DFT (PBEsol) gives a sheet of WMoS2Se2 (Cm) (3 layers) an electron affinity of 4.10 eV.

DFT-LDA predicts that the (010) surface of SnSiO₄ (Cmmm) (6.4 Å thick film) has an electron affinity of 6.02 eV.

HSE06@PBE gives the (10-10) surface of MgCd2Se3 (P63mc) (7.5 Å film) an electron affinity of 4.03 eV.

PBE+D3(BJ) predicts that the (11-20) surface of Cd2Zn3S5 (R3m) (7.8 Å film) has an electron affinity of 3.87 eV.

In the lab, InSe (layered, R3m) shows an electron affinity of 4.45 eV (few layers). PBEsol+D3(BJ) predicts that a free-standing 2D crystal of ε-InSe (N = 3 layers) has an electron affinity of 4.78 eV.

DFT (PBE) predicts that the (110) surface of zinc-blende HgSe (F-43m) (11.1 Å film) has an electron affinity of 5.01 eV.

optB88-vdW predicts that the (010) surface of PdSeS (Pca21) (5.7 Å film) has an electron affinity of 4.56 eV.

HSE06@PBE predicts that the (0001) surface of AlGaO₃ (R3̄) (13.4 Å thick film) has an electron affinity of 2.60 eV.

Experiment gives ZnS (phase not stated) an electron affinity of 4 eV. HSE06@PBE gives the (11-20) surface of wurtzite ZnS (P63mc) (3.8 Å film) an electron affinity of 2.83 eV.

HSE06@PBE predicts that a free-standing 2D crystal of Sb₄S₃Te₃ (C2/m) (1 monolayer) has an electron affinity of 4.35 eV.

r2SCAN meta-GGA gives the (010) surface of Ge₂STe (Cm) (6.0 Å thick film) an electron affinity of 4.22 eV.

r2SCAN+D4 predicts that the (001) surface of α-MgH₂ (4.5 Å thick film) has an electron affinity of 1.58 eV.

PBE+D3(BJ) gives a free-standing 2D crystal of chloromagnesite (MgCl₂) (N = 2 layers) an electron affinity of 2.29 eV.

RPBE gives the (112̄0) surface of hexagonal antiperovskite Ba₃NSb (7.6 Å thick film) an electron affinity of 0.59 eV.

DFT (PBE) gives the (010) surface of cotunnite-type CaH₂ (5.4 Å thick film) an electron affinity of 1.23 eV.

DFT (PBEsol) gives the (112̄0) surface of HgCdS₂ (R3m) (6.2 Å thick film) an electron affinity of 4.43 eV.

In experiments on SnS (Pnma), the electron affinity is 3.65 eV (single crystal, 300 K, XPS and IPES). rVV10 gives a free-standing 2D crystal of orthorhombic SnS (Pnma) (N = 3 layers) an electron affinity of 3.56 eV.

PBE+D3 gives the (112̄0) surface of In₂NP (P3m1) (3.9 Å thick film) an electron affinity of 3.91 eV.

DFT (PBEsol) gives the (0001) surface of CrSr₃N₃ (P6₃/m) (5.3 Å thick film) (remark: doubtful) an electron affinity of 1.77 eV.

DFT (PBE) predicts that a (110) film of CsI (about 10 Å thick, with Tl for the outermost Cs) has an electron affinity of 3.83 eV.

In the lab, InCuS2 (chalcopyrite, I-42d) shows an electron affinity of 4.04 eV. PBE+D3(BJ) predicts that the (112̄0) surface of InCuS₂ (P3m1) (5.9 Å thick film) has an electron affinity of 4.59 eV.

As measured, the (110) surface of GaSb (F-43m) has an electron affinity of 4.06 eV (single crystal, (110) face, photoelectric threshold minus gap). LAK gives the (110) surface of zinc-blende GaSb (4.3 Å thick film) an electron affinity of 3.76 eV.

HSE06@PBE gives the (100) surface of Cd₂SnF₆ (I4/mmm) (5.9 Å thick film) an electron affinity of 3.79 eV.

HSE06 hybrid DFT predicts that the (010) surface of Cd₅Se₂Te₃ (Cm) (9.1 Å thick film) has an electron affinity of 3.88 eV.